Computed values

Compound  Symmetry  Case  Method  Result  experiment
Rb2SeCl6  Fm-3m  -  PBEsol  hole eff. mass (directional harmonic avg.) 2.053 mₑ; G_VRH 7.75 GPa; polycrystalline Young's modulus (Hill) 19.61 GPa; C11 21.85 GPa; C12 9.89 GPa  -
1T'-TaTe₂  -  +1.5% biaxial strain in the (100) plane  r²SCAN+D3(BJ)  a-axis lattice constant 14.69 Å; unit cell dimension b 3.717 Å; cell length c 9.585 Å; volumetric mass density 8.961 g/cc; mean nearest-neighbor separation 2.739 Å; shortest bond length from Ta to its first coordination sphere 2.665 Å  TaTe2 (C2/m): a = 14.76, b = 3.63, c = 9.32 Å (X-ray diffraction at room temperature, on the paper's own axes); unstrained TaTe2 (monoclinic, C2/m): density = 9.4 g/cm³ (298 K)
NaScAsH  P6₃mc  -  PBEsol  mean atomic volume 19.1 Å³/atom  -
Cu₂MnSiSSe₃  Cm  -  PBEsol  G_VRH 24.21 GPa; polycrystalline Young's modulus (Hill) 65.58 GPa; largest single-site spin moment (m_max) 4.128 Bohr magnetons; ν_VRH 0.354; polycrystalline longitudinal sound velocity 4.668 km s⁻¹; polycrystalline transverse sound velocity 2.217 km s⁻¹  -
COSe  R3m  -  HSE06+D3  compression modulus 4 GPa  -
fcc Ar  Fm-3m  -  rev-vdW-DF2  compression modulus 4 GPa  bulk modulus = 2.7 GPa (solid, temperature above 0 K)
In4AlP5  I-4m2  -  PET-OMat-S (machine-learned potential)  C44 45.10 GPa; ν_VRH 0.270; Vickers hardness predicted by an empirical model 5.132 GPa; polycrystalline longitudinal sound velocity 5.051 km s⁻¹; polycrystalline transverse sound velocity 2.835 km s⁻¹; elastic-constant Debye temperature TD 320.5 K  -
Ru2CoPtNi2  P4mm  -  LDA  mean atomic volume 11.9 Å³/atom  -
Ta5Rh  Cmmm  -  PBEsol  elastic-constant Debye temperature TD 284.9 K  -
PbZn₃Te₄  I4̄2m  -  HSE06  calculated band gap 1.07 eV  -
HfGeO₄  Cmmm  -2.4% biaxial strain in the (100) plane  PBEsol  median optical excitation energy 9.396 eV; elastic strain energy 23.07 meV atom⁻¹; avg. in-plane stress (+ = tension) -14.38 GPa  -
Cu₂GeAs₂  I4̄2d  on the lattice of Cu2GeP2  r2SCAN  mean nearest-neighbor separation 2.290 Å; average nearest-neighbor distance at the 5-coordinate As site 2.312 Å  -